Calculations on AlGaO3 in R3c (-0.5% uniaxial strain along [0001]) with LDA yield an electron band mass of 0.35 m_0.

Calculations on hexagonal ScAl2Sb3 in P-6m2 with r²SCAN yield a D(E) averaged from about 0.2 eV below to about 0.2 eV above E_F of 0.367 states/eV per atom.

With MACE-MPA-0 (machine-learned potential), we obtain for tetragonal Y3Si6N11 in P4bm (-1% biaxial strain in the (001) plane) a mean atomic volume of 11.9 Å3/atom.

With PBE, we obtain for rhombohedral Al4HfZrC5 in R3m (+0.8% biaxial strain in the (0001) plane) an ε_⊥ (normal to the (0001) plane) of -0.341 %.

With PBE, we obtain for monoclinic ScAlO3 (scandium aluminate) in C2/m a mean atomic volume of 11.5 Å3/atom. Experimentally, ScAlO3 (Pnma) has a volume of 9.30 Å³/atom (293 K, diffraction).

With SevenNet-l3i5 (machine-learned potential), we obtain for monoclinic PdNi5Al6 in C2/m (+1.5% biaxial strain in the (010) plane) a mean atomic volume of 12.6 Å3/atom.

Calculations on rhombohedral Al2CS in R3m (-1% uniaxial strain along [1-100]) with PBE yield an a of 3.437 Å, a unit-cell edge length c of 18.25 Å, a density ρ of 2.599 g/cm3, a mean nearest-neighbour (NN) spacing of 2.042 Å, a minimum first-shell distance around S of 2.318 Å and a distance from S to its farthest first-shell neighbor of 2.615 Å.

With PBEsol, we obtain for Ti2SiGe in Pmmm (+0.75% biaxial strain in the (001) plane) a distance from Si to its farthest first-shell neighbor of 2.872 Å and an ε_⊥ (normal to the (001) plane) of -0.898 %.